DFT results

Crystal, Symmetry, Case, Theory, Remark, Static εr, lab value
2H-zinc selenide, -, -, DFT (PBEsol), doubtful, 10.0, ZnSe (F-43m): static permittivity = 9.1 (clamped)
Al3GaN4, #115, at 5 GPa, DFT (PBEsol), -, 8.6, -
AsB3O6, #5, -, DFT (PBEsol), -, 9.4, -
AlBaGeH, #156, uniaxial strain ε = -0.75% along [0001], DFT (PBEsol), doubtful, 20.5, -
GeO4Si, #65, -, DFT (PBE), -, 13.4, -
hafnium silicate (HfSiO4), #65, -, DFT (PBEsol), -, 21.8, "HfSiO4 (I41/amd): static permittivity = 9.71 (powder, LCR meter at 1 MHz)"
Mg2ZnO3, I4/mmm, +4.5% shear strain between [001] and [110], DFT (PBEsol), -, 13.8, -
trigonal selenium, #154, "(0001) biaxial strain, ε = +1%", PBE+D3(BJ), doubtful, 23.9, "unstrained Se (hexagonal, P3121): static permittivity = 8.5 (300 K)"
GaN2Sc, #166, "(0001) biaxial strain, ε = +0.5%", DFT (PBE), -, 55.6, -
zinc-blende CdTe, F-43m, +0.5% uniaxial strain along [111], DFT (PBEsol), doubtful, 12.5, unstrained CdTe (F-43m): static permittivity = 10.3 (298 K)
InAlO3, P63/mmc, +1% uniaxial strain along [0001], DFT (PBEsol), -, 10.4, -
InScO3, P63/mmc, on the lattice of InGaO3, DFT (PBEsol), -, 14.7, -